With r2SCAN meta-GGA, we obtain for Cr3P2SiTa3 (space group P-62m) a shear modulus of 141 GPa and a Young's modulus of 357 GPa. With r2SCAN meta-GGA, we obtain for ordered CaSe0.25S0.75 (space group Cmmm) a net magnetic moment of 0.00 μB/atom. Calculations on vacancy-ordered double perovskite rubidium hexachloropalladate with r²SCAN+rVV10 yield a density of 3.47 g/cm³, an energy above competing phases of -80 meV/atom and a cohesive energy of 3.05 eV/atom. With PBEsol+DMFT at 600 K, we obtain for CaCoF4 (space group P2/c) (double counting: following, kelvin: 600) a magnetic ions' share of the states at the poorer edge of the gap by DMFT, taken as 0 if there is no gap or a wide band sets it of 96 % and a mean lasting moment of the Co atoms by DMFT of 2.9 μB. With r2SCAN meta-GGA, we obtain for AuLi3S2 (space group Ibam) a formation energy of -1.17 eV/atom. Calculations on terbium oxysulfide (space group P-3m1) with r2SCAN meta-GGA yield a formation energy of -3.54 eV/atom. In the lab, it shows a formation enthalpy of -1763 kJ/mol (powder, average of compiled experimental values). Calculations on Ba5F10H2Se3 (space group P1) with r²SCAN+rVV10 yield a net magnetic moment of 0.00 μB/atom. Calculations on CSU3 (space group P3m1) with r2SCAN meta-GGA yield a density of 13.62 g/cm³, a cohesive energy of 6.00 eV/atom and a states at Fermi level of 1.153 per eV per atom. Calculations on CsSrLuCl6 (space group P-31c) with DFT (PBE) yield a formation energy of -2.35 eV/atom. With HSE06 hybrid DFT, we obtain for BiO4Y (space group P2/c) a computed least direct gap of 2.22 eV. With r2SCAN meta-GGA, we obtain for Gd3MgN (space group Pm-3m) a largest atomic moment of 7.06 μB, a magnetisation of 2.21 T, a size of the spin polarisation at Fermi level of 37 % and a lead of parallel spins over the best other order of 10 meV per magnetic atom. With r²SCAN+U, we obtain for CrF6Mo (space group P21/c) a largest atomic moment of 2.39 μB, a magnetisation of 0.00 T and a lead of parallel spins over the best other order of -8 meV per magnetic atom.